Formation energy: theory against experiment

### TiS2 (P-3m1)
| source | value | notes |
|---|---|---|
| measured | -400.8 kJ/mol, or -1.385 eV/atom | formation enthalpy, 298.15 K |
| rev-vdW-DF2 | -1.475 eV/atom | calculated |
| r²SCAN+rVV10 | -1.598 eV/atom | calculated |
| DFT (LDA) | -1.552 eV/atom | calculated |
| DFT-r2SCAN | -1.497 eV/atom | calculated |
| DFT-PBE | -1.305 eV/atom | calculated |

### La3Se4 (I-43d)
| source | value | notes |
|---|---|---|
| measured | -1340 kJ/mol, or -1.984 eV/atom | formation enthalpy, 298 K |
| PBE0 | -2.255 eV/atom | calculated |
| DFT (LDA) | -2.072 eV/atom | calculated |
| DFT-PBE | -2.015 eV/atom | calculated |
| DFT-r2SCAN | -2.304 eV/atom | calculated |
| DFT-PBEsol | -2.049 eV/atom | calculated |

### K2PtF6 (P-3m1)
| source | value | notes |
|---|---|---|
| measured | -2055 kJ/mol, or -2.367 eV per atom | formation enthalpy, at 298 K, by solution calorimetry |
| DFT-r2SCAN | -2.384 eV/atom | calculated |
| rev-vdW-DF2 | -2.226 eV/atom | calculated |
| DFT (LDA) | -2.374 eV/atom | calculated |
| DFT-HSE06 | -2.261 eV/atom | calculated |
| DFT-PBE | -2.156 eV/atom | calculated |

### tetragonal PdO (P42/mmc)
| source | value | notes |
|---|---|---|
| measured | -121 kJ/mol, or -0.627 eV/atom | formation enthalpy, 298 K, approximate, typical of more recent work |
| measured | -120 kJ/mol, or -0.6 eV/atom | formation enthalpy |
| measured | -116 kJ/mol, or -0.599 eV/atom | formation enthalpy, 298 K, Kubaschewski thermochemical tables |
| measured | -112.6 kJ/mol, or -0.5835 eV/atom | formation enthalpy, 298 K |
| DFT-r2SCAN | -0.586 eV/atom | calculated |
| the RPA on formation and cohesion (on r²SCAN's orbitals) | -0.56 eV/atom | calculated |
| DFT-HSE06 | -0.55 eV/atom | calculated |
| MACE-MPA-0 (machine-learned potential) | -0.576 eV/atom | calculated |
| DFT-PBE | -0.451 eV/atom | calculated |

### rhombohedral LaOF
| source | value | notes |
|---|---|---|
| measured | -1211 kJ/mol, or -4.184 eV/atom | formation enthalpy, powder, 298 K, oxide melt drop solution calorimetry |
| HSE06+D3 | -4.06 eV/atom | calculated |
| DFT-PBEsol | -3.902 eV/atom | calculated |
| DFT-r2SCAN | -4.158 eV/atom | calculated |
| DFT-PBE | -3.84 eV/atom | calculated |
| DFT-HSE06 | -4.006 eV/atom | calculated |

### TiFe (Pm-3m)
| source | value | notes |
|---|---|---|
| measured | -45 kJ/mol, or -0.2332 eV/atom | formation enthalpy, 298 K, solution calorimetry in liquid Al |
| measured | -45 kJ/mol, or -0.233 eV per atom | formation enthalpy, at 298 K, by solution calorimetry |
| the RPA on formation and cohesion (on PBE's orbitals) | -0.36 eV/atom | calculated |
| MS2 | -0.489 eV/atom | calculated |
| OFR2 | -0.424 eV/atom | calculated |
| DFT-r2SCAN | -0.229 eV/atom | calculated |
| DFT (LDA) | -0.547 eV/atom | calculated |

### OsGa3 (P42/mnm)
| source | value | notes |
|---|---|---|
| measured | -110 kJ/mol, or -0.284 eV/atom | formation enthalpy, 298 K, direct synthesis calorimetry |
| DFT-PBE | -0.252 eV/atom | calculated |
| DFT-r2SCAN | -0.295 eV/atom | calculated |
| SevenNet-l3i5 (machine-learned potential) | -0.262 eV/atom | calculated |
| DFT-PBEsol | -0.26 eV/atom | calculated |
| r²SCAN+rVV10 | -0.273 eV/atom | calculated |

### skutterudite IrSb3
| source | value | notes |
|---|---|---|
| measured | -182 kJ/mol, or -0.4716 eV/atom | formation enthalpy, powder, high-temperature direct synthesis calorimetry |
| DFT-PBEsol | -0.337 eV/atom | calculated |
| DFT (LDA) | -0.342 eV/atom | calculated |
| DFT-PBE | -0.325 eV/atom | calculated |
| PBE0 | -0.527 eV/atom | calculated |
| DFT-r2SCAN | -0.403 eV/atom | calculated |

### CsPbI3 (Pnma)
| source | value | notes |
|---|---|---|
| measured | -538.9 kJ/mol, or -1.117 eV/atom | formation enthalpy, solution calorimetry in DMSO |
| DFT (LDA) | -1.337 eV/atom | calculated |
| PW91 | -1.374 eV/atom | calculated |
| HSE06+D3 | -1.152 eV/atom | calculated |
| PET-OMAD-S+D3(BJ) (machine-learned potential) | -1.34 eV/atom | calculated |

### NaHg (Cmcm)
| source | value | notes |
|---|---|---|
| measured | -11 kcal/mol, or -0.239 eV/atom | formation enthalpy |
| measured | -43 kJ/mol, or -0.223 eV/atom | formation enthalpy, 298 K |
| measured | -46.02 kJ/mol, or -0.2385 eV/atom | formation enthalpy, 291 K, thermochemical data quoted from Bichowsky and Rossini |
| measured | -45.2 kJ/mol, or -0.234 eV/atom | formation enthalpy, 298 K |
| DFT-PBE | -0.257 eV/atom | calculated |
| DFT-r2SCAN | -0.267 eV/atom | calculated |
| PET-OMat-S (machine-learned potential) | -0.256 eV/atom | calculated |
| PET-OMAD-S (machine-learned potential) | -0.245 eV/atom | calculated |
| DFT-PBEsol | -0.25 eV/atom | calculated |

### A15 V3Sn (Pm-3n)
| source | value | notes |
|---|---|---|
| measured | -66.9 kJ/mol, or -0.173 eV/atom | formation enthalpy, cubic, 298 K |
| DFT-HSE06 | -0.15 eV/atom | calculated |
| DFT-PBEsol | -0.114 eV/atom | calculated |
| DFT-PBE | -0.066 eV/atom | calculated |
| DFT (LDA) | -0.101 eV/atom | calculated |
| DFT-r2SCAN | -0.107 eV/atom | calculated |

### FeSi2 (Cmce)
| source | value | notes |
|---|---|---|
| measured | -18.6 kcal/mol, or -0.269 eV/atom | formation enthalpy, 298 K |
| measured | -81.2 kJ/mol, or -0.281 eV/atom | formation enthalpy, β |
| measured | -81.17 kJ/mol, or -0.2804 eV/atom | formation enthalpy, beta-lebanite |
| measured | -19.4 kcal/mol, or -0.28 eV/atom | formation enthalpy, β-lebeauite, 298 K |
| DFT-PBE | -0.444 eV/atom | calculated |
| r²SCAN+D4 | -0.327 eV/atom | calculated |
| OFR2 | -0.404 eV/atom | calculated |
| DFT-r2SCAN | -0.284 eV/atom | calculated |
| DFT-PBEsol | -0.564 eV/atom | calculated |